DFT results

Formula, Space group, Case, Theory, Volume per atom [Å³ per atom], experimental value
NaCl-type YbSe, -, +2% biaxial strain in the (001) plane, TPSS, 26, unstrained YbSe (Fm-3m): volume 26.09 Å³/atom (diffraction)
ordered Ta₀.₅Nb₀.₅N, "P6̄, No. 174", -2.4% biaxial strain in the (0001) plane, PBEsol, 11, -